Simulation summary

DFT (PBEsol) predicts that the (100) surface of RuCo4Ni2 (I4mm) (6.3 Å film) (remark: doubtful: the cells may differ in a second way, such as a distortion that only some of them made, so their differences needn't come from the stated change) has a work function of 4.61 eV.

r2SCAN meta-GGA gives Li substituting for Bi in eulytite (bismuth orthosilicate) (1 in every 8 substituted) a calculated widest gap near the Fermi level of 3.279 eV and a calculated gap between filled and empty levels of 0.898 eV. In experiments on undoped Bi4Si3O12 (I-43d), the optical gap is 4.35 eV (single crystal, transmission cut-off wavelength).